compound  symmetry  case  expt.  theory  remark  result
ordered Sn0.25Ge0.25Si0.5O2  Immm, #71  +3% shear deformation between [001] and [100]  -  DFT (PBE)  -  hole conductivity effective mass (directional harmonic mean) 1.478 m_0; strain-induced change in total energy 2.522 meV/atom; tangential stress 2.779 GPa
ordered CaMg0.5Zn1.5O3  R3, #146  biaxial ε∥ = -2%, (0001) plane  -  rigid-ion Morse (force field)  -  volume 13.4 Å3/atom
berndtite (S2Sn)  P-3m1, #164  -  band gap 2.2 eV (CdI2 type, berndtite)  B3LYP  -  theoretical band-gap energy 2.43 eV
AgB2C2Li  P-3m1, #164  -  -  r2SCAN meta-GGA  doubtful: it includes the strain energy of another functional's geometry  formation energy -0.06 eV atom⁻¹
B2FePd  Imma, #74  -  -  PET-OMat-S (machine-learned potential)  -  formation energy -0.09 eV atom⁻¹
ZnSiN2  P-6m2  at 4 GPa  -  rev-vdW-DF2  -  (V − V0)/V0 -5.211 %
cubic perovskite CaHfO3  Pm-3m  at 3 GPa  -  HSE06@PBE  -  theoretical band-gap energy 5.61 eV
C4Si3Ta  P3m1, #156  -3% strain applied along the [11-20] axis  -  WC  -  average DOS within approximately ±0.4 eV of the Fermi level 0.159 states/eV per atom
MoSSe  P-6m2, #187  P-6m2-ordered, unlike-pair fraction 30%  -  GFN1-xTB (tight binding)  doubtful: it relaxed to a cell whose proportions differ from the given one's by over 8%  configurational energy (P3m1 ordering taken as zero) -11.11 meV/atom
L12 LaPb3  Pm-3m, #221  -  volume 30.16 Å³/atom (diffraction)  DFT-LDA  -  volume 28.2 Å3/atom
Co6Cu5Ru3  P3m1, #156  -1% strain applied along the [0001] axis  -  DFT (PBEsol)  doubtful  magnetization M 0.53 Bohr magnetons per atom
MgNSbSi  P3m1, #156  +2% strain along [0001], no Poisson relaxation  -  RPBE  -  lowest ω_opt(Γ) (< 0 if imaginary) 116.5 cm⁻¹
CPbSiSn  R3m, #160  at 3 gigapascals  -  rev-vdW-DF2  -  (V − V0)/V0 -4.378 %
O3ScY  Cm, #8  -  -  r2SCAN meta-GGA  -  theoretical smallest valence-to-conduction band gap at the same k-point 4.387 eV
In2GaAlO6  Cm  +2.25% shear strain between [100] and [010]  -  DFT (PBEsol)  doubtful: the differences between the cells may be largely numerical noise or rounding  hole conductivity effective mass (directional harmonic mean) 6.707 m_0
cubic O2Ti  Fm-3m, #225  -  O2Ti (anatase, I41/amd): band gap 3.3 eV  r2SCAN meta-GGA  -  theoretical band-gap energy 1.55 eV